{"formula": "In3Ga4P2As5", "sg": "R3m, #160", "xc": "DFT-r2SCAN", "lattice constant a [Å]": 4.097, "lattice constant c [Å]": 70.57, "density [g/cm³]": 5.146, "mean distance to the nearest neighbour [Å]": 2.464}
{"formula": "alpha-gallium sesquioxide", "sg": "R-3c, #167", "case": "-1.2% uniaxial deformation along [0001]", "experiment": "unstrained Ga2O3 (alpha, R-3c): density = 6.44 g/cm³; unstrained Ga2O3 (α (corundum type), R-3c): a = 4.979, c = 13.429 Å (297 K, X-ray diffraction)", "xc": "DFT-PBE", "lattice constant a [Å]": 5.080, "lattice constant c [Å]": 13.48, "density [g/cm³]": 6.201, "mean distance to the nearest neighbour [Å]": 1.952, "shortest distance from Ga to its first shell of neighbours [Å]": 1.952, "longest distance from Ga to its first shell of neighbours [Å]": 2.104}
{"formula": "PbAs2S4", "sg": "Pnma, #62", "experiment": "a = 7.89, b = 4.19, c = 19.62 Å (diffraction, on the paper's own axes); PbAs2S4 (sartorite, P21/c): density = 5.1 g/cm³ (single crystal)", "xc": "DFT-PBE", "lattice constant a [Å]": 9.469, "lattice constant b [Å]": 3.758, "lattice constant c [Å]": 18.53, "density [g/cm³]": 4.888, "mean distance to the nearest neighbour [Å]": 2.426, "shortest distance from S to its first shell of neighbours [Å]": 2.283}
{"formula": "ordered Hg0.5Zn0.5Se", "sg": "P3m1, #156", "case": "-1.2% uniaxial deformation along [1-100]", "xc": "DFT-PBEsol", "lattice constant a [Å]": 4.112, "lattice constant c [Å]": 20.64, "density [g/cm³]": 6.925, "mean distance to the nearest neighbour [Å]": 2.505, "shortest distance from Zn to its first shell of neighbours [Å]": 2.428, "longest distance from Zn to its first shell of neighbours [Å]": 2.502}
{"formula": "dicalcium ruthenate", "sg": "Cmce, #64", "case": "biaxially strained by +1% in the (001) plane", "xc": "DFT-r2SCAN", "lattice constant a [Å]": 12.64, "lattice constant b [Å]": 5.340, "lattice constant c [Å]": 5.229, "density [g/cm³]": 4.615, "mean distance to the nearest neighbour [Å]": 2.082, "shortest distance from O to its first shell of neighbours [Å]": 1.935}
{"formula": "rock-salt lead monoselenide", "sg": "Fm-3m, #225", "experiment": "a = 6.15 Å (NaCl type), density = 8.1 g/cm³ (300 K)", "xc": "rev-vdW-DF2", "lattice constant a [Å]": 6.169, "density [g/cm³]": 8.095, "mean distance to the nearest neighbour [Å]": 3.085, "shortest distance from Pb to another atom [Å]": 3.085}
{"formula": "Mg2In2O5", "sg": "P63/mmc, #194", "xc": "DFT-r2SCAN", "lattice constant a [Å]": 3.447, "lattice constant c [Å]": 22.65, "density [g/cm³]": 5.103, "mean distance to the nearest neighbour [Å]": 2.018, "shortest distance from In to its first shell of neighbours [Å]": 1.990, "longest distance from In to its first shell of neighbours [Å]": 2.244}
{"formula": "anti-Ruddlesden-Popper Ba4Sb2O", "sg": "I4/mmm", "experiment": "a = 5.116, c = 17.946 Å (diffraction)", "xc": "DFT-r2SCAN", "lattice constant a [Å]": 5.275, "lattice constant c [Å]": 18.36, "density [g/cm³]": 5.257, "mean distance to the nearest neighbour [Å]": 3.032, "shortest distance from O to its first shell of neighbours [Å]": 2.638, "longest distance from O to its first shell of neighbours [Å]": 2.638}